At the r2SCAN level, layered hexagonal (held flat) ZnO with Li on 25% of the cation sites and Sc on 25% of the cation sites (stress-free, one quasi-random Zn24Li12Sc12O48 cell) (remark: not checked against measurements) shows a lattice parameter a of 3.496 angstrom and a lattice constant c of 4.366 angstrom. At the RPBE level, A15 trimolybdenum silicide (space group Pm$\bar{3}$n, #223) shows a lattice parameter a of 4.9274 angstrom. When Mo3Si (Pm-3n) is measured, a = 4.89 Å. According to r2SCAN+rVV10, (Zn, Zr) co-doped layered hexagonal AlN with 4.17% Zn and 4.17% Zr on the cation sites, layers held flat (stress-free, one quasi-random Al44Zn2Zr2N48 cell) (remark: not checked against measurements) has a lattice parameter a of 3.315 angstrom and a lattice constant c of 4.194 angstrom. According to PBEsol, Sc- and Ta-codoped o-Hf$_{0.5}$Zr$_{0.5}$O$_{2}$ (Pca2₁), Sc at 6.25% and Ta at 6.25% of the cation sublattice (stress-free, one quasi-random Hf14Zr14Sc2Ta2O64 cell) (remark: not checked against measurements) has a lattice parameter a of 5.232 angstrom, a b-axis lattice constant of 5.020 angstrom and a lattice constant c of 5.046 angstrom. At the r2SCAN+rVV10 level, Sn-doped rutile TiO$_{2}$ (1 Sn replacing Ti in 8 formula units) (stress-free, space group C2/m, the ideal rutile cell's axes a ≤ b) (remark: not checked against measurements) shows a lattice parameter a of 4.610 angstrom, a b-axis length of 4.610 angstrom, a lattice parameter c of 2.983 angstrom, a volume per formula unit of 31.69 Å³ and a maximum absolute deviation of the lattice angles α, β, γ from 90° of 0.1 degrees. At the r2SCAN level, zinc blende GaN with Si on 18.8% of the cation sites and compensating vacancies on 6.25% of the cation sites (stress-free, one quasi-random Ga36Si9N48 cell) (remark: not checked against measurements) shows a lattice parameter a of 4.429 angstrom. At the PBEsol level, wurtzite ZnO with Be on 16.7% of the cation sites (stress-free, one quasi-random Zn40Be8O48 cell) (remark: not checked against measurements) shows a lattice parameter a of 3.135 angstrom and a lattice constant c of 5.067 angstrom. At the r2SCAN level, charge-compensated Y/Ti co-doped polar orthorhombic ZrO$_{2}$ (Pca2_1) with Y on 6.25% and Ti on 3.12% of cation sites and vacancies on 1.56% of O sites (stress-free, one quasi-random Zr29Y2TiO63 cell) (remark: not checked against measurements) shows a lattice parameter a of 5.281 angstrom, a b-axis lattice constant of 5.092 angstrom and a lattice constant c of 5.120 angstrom.